Task: estimate the DFT-PBEsol result for TiAu2Ga (P63/mmc).
Answer: density of states within about 0.2 eV of the Fermi energy 0.691 states/eV per atom, G<sub>H</sub> 42.77 GPa, E<sub>VRH</sub> 117.2 GPa, elastic stiffness c11 210.0 GPa, elastic stiffness c12 137.7 GPa and elastic stiffness c13 103.3 GPa

Q: What does MACE-MPA-0 (machine-learned potential) give for Ni<sub>2</sub>AuAg<sub>3</sub> (P4/mmm)?
A: The volume per atom is 16 Å³ per atom.

Task: estimate the HISS result for B2 NiMn (uniaxial strain ε = +3% along [111]).
Answer: density of states within about 0.2 eV of the Fermi energy 0.125 states/eV per atom, spin polarization around the Fermi energy 100 %, largest single-site spin moment (m<sub>max</sub>) 4.158 Bohr magnetons, strain energy 8.048 meV/atom and tension-positive uniaxial stress 7.347 GPa

Task: estimate the DFT-r2SCAN result for Lu<sub>3</sub>AlN (Pm-3m).
Answer: calculated density 9.528 g/cc, mean nearest-neighbour (NN) spacing 2.501 Å, lattice parameter along the a axis 4.620 Å and mean distance d<sub>avg</sub> of the 2 nearest atoms from the Lu site 2.310 Å

Task: estimate the DFT-PBEsol result for Sc2GaAl2N5 (I-4m2) (on the lattice of In2GaAl2N5).
Answer: low-frequency dielectric constant 12

Q: What does DFT-r2SCAN give for RhPdZn<sub>2</sub> (P4/mmm) (remark: doubtful)?
A: The average Fermi velocity is 8.061 10⁵ m/s.

Task: estimate the DFT-PBEsol result for KTlTeSe<sub>4</sub> (Cm) ((001)-plane biaxial strain: +0.8%) (remark: doubtful).
Answer: low-frequency dielectric constant 31

Q: What does optPBE-vdW give for IrSF (P3m1)?
A: The m<sub>e</sub>* is 1.32 m₀.

Task: estimate the DFT-r2SCAN result for InAlP2 (R3m) (+3% biaxial strain in the (11-20) plane).
Answer: relative change in the (11-20) interplanar spacing -1.715 %

Q: What does DFT-r2SCAN give for BaGa<sub>2</sub>O<sub>4</sub> (C2)?
A: The hole eff. mass (directional harmonic avg.) is 1.461 m₀, the G<sub>H</sub> is 34.37 GPa, the E<sub>VRH</sub> is 89.47 GPa, the highest Γ-point phonon frequency of the simulation cell is 791.5 cm⁻¹, the ν (Hill average) is 0.301 and the longitudinal wave speed c<sub>L</sub> in a polycrystal is 4.861 km s⁻¹.

Task: estimate the DFT-PBEsol result for ScCdNi<sub>4</sub> (F-43m) (remark: without LO-TO splitting).
Answer: top zone-centre optical mode 354 cm⁻¹

Q: What does DFT-PBEsol give for LaZnSi (Imma)?
A: The B<sub>0</sub> is 82 GPa.

Task: estimate the DFT-r2SCAN result for Cd<sub>2</sub>SiS<sub>4</sub> (I-42m).
Answer: lattice parameter along the a axis 5.978 Å, c 9.706 Å, calculated density 3.650 g/cc, mean nearest-neighbour (NN) spacing 2.248 Å, shortest Si–neighbor distance in the first coordination shell 2.130 Å and longest Si–X distance (X = first-shell neighbor) 2.130 Å

Q: What does DFT (LDA) give for CuAgCdSiSe<sub>2</sub>Te<sub>2</sub> (P1) (remark: doubtful: the gap is so narrow that the bands may be inverted)?
A: The hole eff. mass (directional harmonic avg.) is 0.131 m₀.

Measurements on NaHO (orthorhombic, Cmcm) find a refractive index of 1.472 (at 589 nm, greatest principal value).
Task: estimate the DFT-PBEsol result for NaHO (Cmc21).
Answer: softest optical mode frequency at q = 0 (negative if unstable) 96.52 cm⁻¹, mean high-frequency relative permittivity 2.497 and directionally averaged long-wavelength refractive index 1.580

Task: estimate the DFT-r2SCAN result for Ta2WCN2 (No. 8) (remark: doubtful).
Answer: resistivity ρ at 300 K 22 uOhm cm

Q: What does WC give for PdTe2 (P-3m1)?
A: The density of states within about 0.2 eV of the Fermi energy is 0.488 states/eV per atom and the average Fermi velocity is 6.340 10⁵ m/s.

Task: estimate the PBEsol+SOC result for Mg<sub>2</sub>Pd<sub>3</sub>Sn (P-3m1).
Answer: density of states within about 0.2 eV of the Fermi energy 0.350 states/eV per atom

In the lab, unstrained GeTe (Fm-3m) shows a volume of 26.81 Å³/atom (diffraction).
Task: estimate the WC result for rhombohedral GeTe (uniaxial strain ε = +1% along [1-100]).
Answer: volume per atom 26 Å³ per atom

Task: estimate the DFT-HSE06 result for Ca<sub>2</sub>VN<sub>3</sub> (C2/c) (lattice parameters set to Ca<sub>2</sub>NbN<sub>3</sub> values).
Answer: softest optical mode frequency at q = 0 (negative if unstable) -302.8 cm⁻¹

Task: estimate the PET-OMAD-S (machine-learned potential) result for Si<sub>2</sub>Te<sub>3</sub>S (C2) (remark: doubtful: it relaxed to a cell whose proportions differ from the given one's by over 8%).
Answer: B<sub>0</sub> 16 GPa

Task: estimate the DFT-PBEsol result for Ba<sub>3</sub>CaSi<sub>8</sub> (R32).
Answer: ΔH<sub>f</sub> -0.4 eV atom⁻¹

Task: estimate the MN12-L result for VPt (P2<sub>1</sub>/m).
Answer: density of states within about 0.2 eV of the Fermi energy 1.019 states/eV per atom and average Fermi velocity 3.401 10⁵ m/s

Q: What does DFT-r2SCAN give for In<sub>4</sub>BiSb<sub>3</sub> (I4mm) (at a pressure of 0.5 GPa)?
A: The relative volume variation is -2.000 %.